When orthorhombic Hf3Si5 (Cmcm, no. 63) is calculated with r2SCAN, the heat of formation is -0.57 eV per atom. We ran r2SCAN on orthorhombic CoAl2Si (Cmc21, no. 36) and found that its cell volume per atom is 13.4 Å³ per atom. We ran PBEsol on cubic MoRe2Si (Fm-3m, no. 225) and found that its magnetic moment is 0.00 Bohr magnetons per atom. We ran r2SCAN+rVV10 on cubic Rb2PbLa6SnTe6 (Fm-3m, no. 225) and found that its cell volume per atom is 36.3 Å³ per atom. When tetragonal ZrGeO4 (I41/a, no. 88) is calculated with AFQMC on the volume (with the RPA's size correction), the volume from auxiliary-field quantum Monte Carlo is 10.39 Å³ per atom, the relative change in cell volume on going from DFT to auxiliary-field QMC is -0.9 % and the bulk modulus from auxiliary-field quantum Monte Carlo is 234 GPa. When ZrGeO4 (I41/a) is measured, the volume is 10.41 Å³/atom (diffraction) and the bulk modulus is 238 GPa. We ran r2SCAN on tetragonal Zr3CoZn (P4/mmm, no. 123) (remark: the magnetic order is undecided) and found that its magnetic moment is 0.00 Bohr magnetons per atom. We ran BEEF-vdW against the same mixture relaxed again on rhombohedral Co3Si5 (R-3m, no. 166) (compare: mixture) and found that its formation energy from competing phases (BEEF-vdW) is 23 meV atom⁻¹. When the (10-11) surface of BaBi2O6 (P-31m) is calculated with r2SCAN, the surface energy is 0.71 J m⁻². When monoclinic Nb5Fe4Pd (C2/m, no. 12) is calculated with r2SCAN, the heat of formation is -0.03 eV per atom. When trigonal SrVO3 (P-3m1, no. 164) is calculated with r2SCAN, the shear modulus is 79 GPa and the Young's modulus is 203 GPa. Measurements on SrVO3 (Pm-3m) find a shear modulus of 90 GPa and a Young's modulus of 224 GPa. When trigonal Ti5Mn4 (P-3m1, no. 164) is calculated with r2SCAN (remark: the magnetic order is undecided), the magnetic moment is 0.37 Bohr magnetons per atom. When monoclinic Y3N (C2/m, no. 12) is calculated with r2SCAN, the cell volume per atom is 24.7 Å³ per atom. We ran r2SCAN on tetragonal W19MoSi4 (P4/mmm, no. 123) and found that its shear modulus is 168.7 GPa and its Young's modulus is 426 GPa. When trigonal NiMnO2 (P3m1, no. 156) is calculated with r2SCAN, the heat of formation is -1.44 eV per atom. We ran HSE06 with spin-orbit coupling on cubic Mg6Bi3As (Ia-3, no. 206) and found that its theoretical electronic band gap is 0.51 eV. We ran PBEsol on orthorhombic FeSi2P3 (Imm2, no. 44) and found that its cell volume per atom is 17.2 Å³ per atom. When the (211) cubic Sr4Bi6O19 surface (I23, no. 197) is calculated with r2SCAN+rVV10 (remark: may be polar), the surface energy is 1.01 J m⁻². When monoclinic Fe5O8 (P21/c, no. 14) is calculated with r2SCAN+U, the theoretical smallest valence-to-conduction band separation at the same k-point is 0.47 eV. We ran r2SCAN on Mn2SnGe (P21/m) and found that its volumetric mass density is 6.80 g/cm³, its energy relative to competing phases is 53 meV atom⁻¹, its cohesive energy (E_coh) is 3.48 eV per atom and its total DOS at the Fermi energy is 0.39 per eV per atom. When monoclinic Mg2WSe4 (P21/m, no. 11) is calculated with r2SCAN+rVV10, the magnetic moment is 0.00 Bohr magnetons per atom. We ran r2SCAN on monoclinic Zn3WO6 (C2, no. 5) and found that its cell volume per atom is 11.5 Å³ per atom. When Hf3ZrCrFeAl6 (R3m) is calculated with r2SCAN, the cell volume per atom is 16.9 Å³ per atom. We ran the RPA on formation and cohesion (on r2SCAN's orbitals) on trigonal CoCuGa3 (P3m1, no. 156) (remark: from ferromagnetic hcp Co) and found that its formation energy from exact exchange plus RPA correlation (EXX+RPA) is -0.23 eV per atom. We ran r2SCAN on the (021) surface of Cd3NiCr8S16 (Cc) (remark: may be polar) and found that its surface energy is 0.99 J m⁻². We ran r2SCAN+rVV10 on triclinic SnSiF (P-1, no. 2) and found that its cell volume per atom is 20.7 Å³ per atom. We ran r2SCAN+rVV10 on tetragonal Tm5OsTe4 (I4/m, no. 87) and found that its volumetric mass density is 9.23 g/cm³ and its total DOS at the Fermi energy is 0.437 per eV per atom. When cubic Pt2HfAl (Fm-3m, no. 225) is calculated with r2SCAN, the magnetic moment is 0.00 Bohr magnetons per atom. We ran r2SCAN+U on monoclinic Li2V3O5 (C2/m, no. 12) and found that its volumetric mass density is 4.54 g/cm³, its energy relative to competing phases is -9 meV atom⁻¹ and its total DOS at the Fermi energy is 0.07 per eV per atom. We ran PBEsol on orthorhombic MgCoN (Pnma, no. 62) and found that its magnetic moment is 0.00 Bohr magnetons per atom. We ran r2SCAN on MgNiH2 (P4/mmm) and found that its mass of H2 liberated in step 1 per unit mass of starting material is 0.79 %. When WRu (Pnma) (no spin) is calculated with r2SCAN, the cell volume per atom is 14.8 Å³ per atom. We ran r2SCAN on hexagonal Mn2ZnC (P63/mmc, no. 194) (remark: the magnetic order is undecided) and found that its magnetic moment is 0.00 Bohr magnetons per atom.